Computed values

| formula | space group | system | functional | remark | mean atomic volume [Å³ per atom] | observed |
|---|---|---|---|---|---|---|
| In3GaP3As | Amm2, #38 | - | GAM | - | 25.9 | - |
| Cd2Br3Cl3 | C2, #5 | under 0.5 GPa pressure | r²SCAN | - | 30.5 | - |
| ZrZnAl2 | P4/mmm, #123 | - | SCAN | - | 16.5 | - |
| ScAlN2 | P4/nmm | at 3 GPa | SOGGA | - | 9.7 | - |
| Rb3SbSe4 | I-43m, #217 | - | PET-OMAD-S (machine-learned potential) | - | 34.7 | - |
| Ca4Po3Te | Pm-3m, #221 | - | r2SCAN+D3(BJ)-ATM | - | 33.7 | - |
| Cu2ZnSiSSe3 | Cm, #8 | -0.8% (001) biaxial strain | r²SCAN | - | 20.1 | - |
| GaAl5PAs5 | P3m1, #156 | -2.4% (0001) biaxial strain | GGA-PBEsol | - | 21.6 | - |
| L10 MnPd | - | - | optB88-vdW | not the ground state | 15.0 | volume = 14.84 Å³/atom (diffraction) |
| Na3HgF6 | R3, #146 | under 16 GPa pressure | PET-MAD-S 1.6 (machine-learned potential) | - | 11.1 | - |
| Ca3SeC3 | Cmmm, #65 | +1% [010] uniaxial strain | PBEsol+D4 | - | 20.4 | - |
| NbRu3 | P6_3/mmc, #194 | - | GGA-PBEsol | - | 14.3 | - |
| Ni2GaSi | P6_3/mmc, #194 | - | vdW-DF2 | - | 13.8 | - |
| Cu2SnSb2 | R-3m, #166 | - | r²SCAN | - | 21.1 | - |
| KInCl4 | I-4 | - | DFT-LDA | - | 26.9 | - |
| MgCd3In2Bi2 | Fmmm, #69 | - | SevenNet-0 (machine-learned potential) | doubtful: it relaxed to a cell whose proportions differ from the given one's by over 8% | 27.2 | - |
| HfNb3Ti2N6 | P3m1, #156 | - | r2SCAN+SOC | - | 10.4 | - |
| PdIn | P6/mmm, #191 | - | SCAN | - | 20.1 | - |
| V3Pd2 | I4/mmm, #139 | - | BEEF-vdW | - | 14.4 | - |
| CdHg3Te4 | I-42m, #121 | - | GGA-PBEsol | - | 34.4 | - |
| NbVFe2Sb2 | P-4m2, #115 | - | r²SCAN | - | 16.6 | - |
| YbNi4Cd | F-43m, #216 | -2% (111) biaxial strain | r²SCAN | - | 13.5 | - |
| Sr3La4O9 | R3, #146 | - | GGA-PBEsol | - | 18.2 | - |
| Sc2Ni8AlIn | Immm, #71 | - | HSE | - | 13.7 | - |
| CdHg4STe4 | Imm2, #44 | - | r²SCAN | - | 33.3 | - |
| Pd4Te7Se | P3m1, #156 | - | PET-OMAD-S (machine-learned potential) | - | 23.2 | - |
| Cs2H2FBr3 | Fmm2 | - | DFT-LDA | - | 28.4 | - |
| Ti4Ta4CrMo | P-1, #2 | - | r2SCAN+SOC | - | 16.6 | - |
| InAlCl6 | C2, #5 | +1% (001) biaxial strain | vdW-DF-cx | - | 25.2 | - |
| CaYPd4In2 | P-6m2, #187 | - | MACE-MPA-0 (machine-learned potential) | - | 21.2 | - |
| CsKZrF6 | P312, #149 | - | GGA-PBEsol | - | 23.0 | - |
| BaLa2ZnS5 | I4/mcm | - | GGA-PBEsol | - | 23.3 | volume = 24.20 Å³/atom (diffraction) |